{"compound": "chalcopyrite ZnGeAs₂", "experimental value": "volume 22.40 Å³/atom (diffraction)", "method": "rev-vdW-DF2", "volume [Å3/atom]": 23.0}
{"compound": "H1 Ni8", "space_group": "P3̄m1", "method": "r2SCAN", "volume [Å3/atom]": 9.6}
{"compound": "kieserite (MgSO₄·H₂O)", "method": "r2SCAN+rVV10", "net magnetization [μB per atom]": 0.00}
{"compound": "Cs2 Hg1 O6 Se2", "space_group": "R3̄m", "method": "r2SCAN", "ΔHf [eV atom⁻¹]": -1.20}
{"compound": "Ba2 Ga1 Pd4 Sn1", "space_group": "P2₁/m", "method": "r2SCAN+rVV10", "volume [Å3/atom]": 24.3}
{"compound": "Cl6 Lu1 Rb3", "space_group": "P2₁/c", "method": "PBE", "net magnetization [μB per atom]": 0.00}
{"compound": "Cr1 I1 S1", "space_group": "P2₁/m", "method": "r2SCAN+rVV10", "ΔHf [eV atom⁻¹]": -0.81}
{"compound": "Ca1 Mg2 Si2 Sr1", "space_group": "P2₁/m", "method": "r2SCAN", "net magnetization [μB per atom]": 0.00}
{"compound": "B2 Ni2 Y1", "space_group": "C2/c", "method": "PBE", "volume [Å3/atom]": 12.2}
{"compound": "LuCoB2", "space_group": "Pnma", "method": "PBE", "volume [Å3/atom]": 10.9}
{"compound": "Cl3 Ni1 Tl1", "space_group": "Pm3̄m", "method": "HSE06+D3", "ΔHf [eV atom⁻¹]": -1.23}
{"compound": "As2 Pt1 Sr2 Zn1", "space_group": "Pmmn", "method": "PBE", "ΔHf [eV atom⁻¹]": -0.92}
{"compound": "CuBr-IV", "method": "AFQMC on cohesion (against r2SCAN+rVV10)", "AFQMC correction to the cohesive energy [eV atom⁻¹]": -0.17}
{"compound": "Pt4 Ru4 Sb1", "space_group": "Cmmm", "system": "compare: mixture", "method": "RPBE against the same mixture", "RPBE energy relative to the mixture of competing phases [meV atom⁻¹]": 36}
{"compound": "B2 K1 O6 V1", "space_group": "Cc", "method": "r2SCAN", "net magnetization [μB per atom]": 0.00}
{"compound": "LiZrPtIn", "space_group": "F-43m", "method": "PBE", "crystallographic density Dx [g/cm³]": 9.67, "energy above the convex hull of competing phases [meV atom⁻¹]": -64, "atomization energy per atom [eV atom⁻¹]": 4.68}
{"compound": "Cs1 F3 Sr1", "space_group": "Im3̄", "method": "r2SCAN", "crystallographic density Dx [g/cm³]": 4.28, "energy above the convex hull of competing phases [meV atom⁻¹]": 16, "atomization energy per atom [eV atom⁻¹]": 4.69}
{"compound": "Co1 F3 Na1", "space_group": "R3̄c", "experimental value": "Co1 F3 Na1 (Pnma): volume 11.83 Å³/atom (293 K, diffraction)", "method": "r2SCAN+U", "volume [Å3/atom]": 12.0}
{"compound": "C1 Mo1 Ta1", "space_group": "P3m1", "system": "non-spin-polarized", "method": "r2SCAN", "volume [Å3/atom]": 13.1}
{"compound": "Ni1 Pb1 Yb2", "space_group": "Amm2", "method": "PBE", "net magnetization [μB per atom]": 0.00}
{"compound": "Cl5 S1 Tl1 Tm2", "space_group": "P1̄", "method": "PBE", "crystallographic density Dx [g/cm³]": 4.60, "energy above the convex hull of competing phases [meV atom⁻¹]": -1}
{"compound": "Au1 Gd1", "space_group": "Cmcm", "method": "r2SCAN", "crystallographic density Dx [g/cm³]": 12.01, "electronic density of states at the Fermi level N(EF) [per eV per atom]": 0.618}
{"compound": "orthorhombic Pb₃O₄", "space_group": "Pbam", "experimental value": "Pb3O4 (minium, P42/mbc): density 8.924 g/cm³ (X-ray density); Pb3O4 (tetragonal, P42/mbc): cohesive energy 3.3927 eV per atom (0 K)", "method": "r2SCAN+rVV10", "crystallographic density Dx [g/cm³]": 8.99, "energy above the convex hull of competing phases [meV atom⁻¹]": -12, "atomization energy per atom [eV atom⁻¹]": 4.16}
{"compound": "LiF", "space_group": "Fm-3m", "experimental value": "bulk modulus 70 GPa (rocksalt, adiabatic)", "method": "r2SCAN+rVV10", "B0 [GPa]": 80}
{"compound": "Be1 La1 Si1", "space_group": "P6₃/mmc", "method": "r2SCAN", "volume [Å3/atom]": 20.5}
{"compound": "Cs1 Fe1 H3", "space_group": "P6₃/mmc", "method": "r2SCAN", "volume [Å3/atom]": 16.1}
{"compound": "O1 V1", "space_group": "P6₃/mmc", "system": "double counting: following, kelvin: 600", "method": "PBEsol+DMFT at 600 K, paramagnetic", "calculated paramagnetic-phase band gap from dynamical mean-field theory [eV]": 1.3, "max. long-lived local moment mz (DMFT, PM phase) [Bohr magnetons]": 2.8, "maximum root-mean-square z component of the instantaneous local moment in DMFT [Bohr magnetons]": 2.88}
{"compound": "Br6 Lu1 Na1 Rb2", "space_group": "P2₁/c", "method": "HSE06", "calculated smallest valence-to-conduction band separation at the same k-point [eV]": 5.66}
{"compound": "Cr1 O3 Sr1", "space_group": "P4/mmm", "method": "r2SCAN", "net magnetization [μB per atom]": 0.00}
{"compound": "Pt3 Sb2 Ti3 Zn1", "space_group": "P3m1", "system": "compare: mixture", "method": "PBEsol against the same mixture", "PBEsol energy relative to the mixture of competing phases [meV atom⁻¹]": 45}
{"compound": "Fe1 Ni1 P1", "space_group": "P6̄2m", "method": "PBE", "crystallographic density Dx [g/cm³]": 7.32, "energy above the convex hull of competing phases [meV atom⁻¹]": 5, "atomization energy per atom [eV atom⁻¹]": 4.88, "electronic density of states at the Fermi level N(EF) [per eV per atom]": 0.48}
{"compound": "C1 Fe3 Sn1", "space_group": "Pm3̄m", "method": "PBE", "ΔHf [eV atom⁻¹]": 0.05}